Simulation summary

| Formula | Symmetry | System | Method | Remark | top zone-centre optical mode [cm⁻¹] | measured |
|---|---|---|---|---|---|---|
| CrB-type calcium monosilicide | - | -3% strain applied along the [100] axis | BEEF-vdW | without LO-TO splitting | 363 | CaSi (Cmcm): highest zone-centre phonon = 355.9 cm⁻¹ (film, micro-Raman at room temperature) |
| Rh3ZnGa2 | No. 123 | - | HSE06 | without LO-TO splitting | 256 | - |